Simulation summary

Calculations on chalcopyrite silver gallium sulfide with PET-MAD-S 1.6 (machine-learned potential) yield a V/N of 22 A^3/atom. Experimentally, AgGaS2 (I-42d) has a volume of 21.30 Å³/atom (diffraction).
Calculations on zinc-blende BP in F-43m with PET-OMAD-S (machine-learned potential) yield a V/N of 12 A^3/atom. When it is measured, the volume is 11.68 Å³/atom (diffraction).
With RPBE, we obtain for InAlPAs in Pmn21 a V/N of 25 A^3/atom.
With PET-MAD-S 1.6 (machine-learned potential), we obtain for CuInSSe in R3m a V/N of 23 A^3/atom.
With LDA, we obtain for SnCSi22 in P1 (remark: doubtful: it relaxed to a cell whose proportions differ from the given one's by over 8%) a V/N of 19 A^3/atom.
With MACE-MPA-0 (machine-learned potential), we obtain for thortveitite-type indium disilicate a V/N of 12 A^3/atom. In the lab, it shows a volume of 11.89 Å³/atom (300 K, diffraction).
Calculations on Hf4Zr2C5N in Cm with PET-OMat-S (machine-learned potential) yield a V/N of 13 A^3/atom.
With r²SCAN, we obtain for tetragonal TlS in I4/mcm a V/N of 27 A^3/atom. Experimentally, TlS (I4/mcm) has a volume of 25.76 Å³/atom (diffraction).
Calculations on ordered Cd0.5Zn0.5S in R3m with GGA-PBE yield a V/N of 23 A^3/atom.
Calculations on In5GaSe6 in Cm with SevenNet-l3i5+D3(BJ) (machine-learned potential) yield a V/N of 29 A^3/atom.
Calculations on RhCuAg2 in Cmmm with PET-OMat-S (machine-learned potential) yield a V/N of 15 A^3/atom.
With AM05, we obtain for CaAu2Cd in Fm-3m a V/N of 20 A^3/atom.
Calculations on Ta2NbC3 in I4/mmm with GGA-PBE yield a V/N of 11 A^3/atom.
Calculations on In2GaAlAs2P2 in Pmm2 with r2SCAN+D4 yield a V/N of 24 A^3/atom.
With GGA-PBEsol, we obtain for HfTa3 in Cmmm a V/N of 18 A^3/atom.
Calculations on NaAgSc2Te4 in P4/mmm with GGA-PBE yield a V/N of 27 A^3/atom.